compound; symmetry; theory; spin magnetic moment μ_S on the osmium atom [μB]; lab value
NaOsO3; Pnma; optB88-vdW; 0.74; ordered moment = 1 μB (for Os, by neutrons and x-rays)
hexagonal Laves phase ScOs2; -; PBEsol; 0.00; -
hexagonal Laves phase YOs2; -; rVV10; 0.00; -